Within r2SCAN, arsenopyrite-type rhodium diantimonide (+2.4% uniaxial strain along [100], other dimensions held) is found to have an E<sub>strain</sub> of 7.477 meV atom⁻¹ and a uniaxial stress (tension positive) of 4.499 GPa.

Sn<sub>2</sub>AuSr (space group Cmcm) (-2% uniaxial strain along [100]) was studied in PBEsol, where its near-Fermi-level density of states (DOS, window half-width ≈ 0.2 eV) equals 0.341 states/eV per atom, its E<sub>strain</sub> equals 1.317 meV atom⁻¹ and its uniaxial stress (tension positive) equals -0.715 GPa.

Within r²SCAN+D3(BJ), W<sub>3</sub>VS<sub>7</sub>Te (space group P3m1) is found to have a bulk modulus B of 57 GPa.

Ti<sub>10</sub>B<sub>5</sub>CSi<sub>4</sub> (space group Pm) (+1% uniaxial strain along [100]) was studied in r2SCAN, where its unit cell dimension a equals 5.516 Å, its b equals 3.119 Å, its c lattice constant equals 15.62 Å, its ρ<sub>calc</sub> equals 4.089 g/cc, its average nearest-neighbor distance equals 2.278 Å and its shortest C–neighbor distance in the first coordination shell equals 2.103 Å.

Within HSE06+D3, C<sub>14</sub>F<sub>8</sub>S<sub>2</sub> (space group P2<sub>1</sub>/c) is found to have a ρ<sub>calc</sub> of 1.981 g/cc, an average nearest-neighbor distance of 1.379 Å, a unit cell dimension a of 12.35 Å, a b of 6.373 Å, a c lattice constant of 8.293 Å and an angle β between the conventional lattice vectors a and c of 99.29 °.

Pt<sub>4</sub>SnS<sub>3</sub>Se<sub>7</sub> (space group P3m1) (-2.25% biaxial strain in the (0001) plane) was studied in r²SCAN+D3(BJ), where its calculated band gap equals 0.54 eV.

Within r2SCAN, Al<sub>7</sub>P<sub>4</sub>Sb<sub>3</sub> (space group R3) is found to have a volume of 23.9 Å³ per atom.

Within HSE06, Ni<sub>3</sub>VSe<sub>4</sub> (space group P-42m) (-1% biaxial strain in the (001) plane) is found to have a calculated band gap of 0.00 eV.

Within HSE06, CdMnOS (space group Pmmn) (spins up-down-up-down) is found to have a calculated band gap of 0.00 eV.

Mn<sub>2</sub>GeBr<sub>6</sub> (space group P-31m) was studied in PBEsol+SOC, where its highest spin magnetic moment among all atomic sites equals 4.397 Bohr magnetons and its magnitude of the largest atomic orbital magnetic moment equals 0.012 Bohr magnetons.

CdSnPbTe<sub>3</sub> (space group Imm2) was studied in PET-OMat-S (machine-learned potential), where its volume equals 32.5 Å³ per atom.

Within SevenNet-0 (machine-learned potential), AlZnNi<sub>4</sub>Ti<sub>2</sub> (space group P-3m1) is found to have a G<sub>H</sub> of 35.60 GPa, an aggregate Young's modulus Y (VRH) of 99.76 GPa, a second-order elastic constant C<sub>11</sub> of 230.3 GPa, a second-order elastic constant C<sub>12</sub> of 144.3 GPa, a second-order elastic constant C<sub>13</sub> of 134.8 GPa and a second-order elastic constant C<sub>33</sub> of 227.5 GPa.

Within PET-OMat-S (machine-learned potential), AlCu<sub>3</sub>Mn<sub>2</sub> (space group P4mm) is found to have a formation energy from the elements of 0.00 eV atom⁻¹.

AlMgYLa (space group P4mm) was studied in r2SCAN, where its near-Fermi-level density of states (DOS, window half-width ≈ 0.2 eV) equals 0.661 states/eV per atom and its mean carrier speed at the Fermi energy equals 2.662 10⁵ m/s.

SiO2 (space group P6222) (-1.2% uniaxial strain along [0001]) was studied in GW (G₀W₀@PBE), where its calculated smallest direct gap equals 9.010 eV. Experimentally, unstrained SiO2 (P42/mnm) has an optical gap of 8.75 eV (single crystal, 290 K, optical absorption threshold).

ordered Sn<sub>0.5</sub>Si<sub>1.5</sub>O<sub>3</sub> (space group R3) (R3 order with 54% unlike pairs) was studied in RPA@r²SCAN, where its E<sub>rel</sub> (reference: R3 ordering, 46% unlike pairs) equals -472.7 meV atom⁻¹.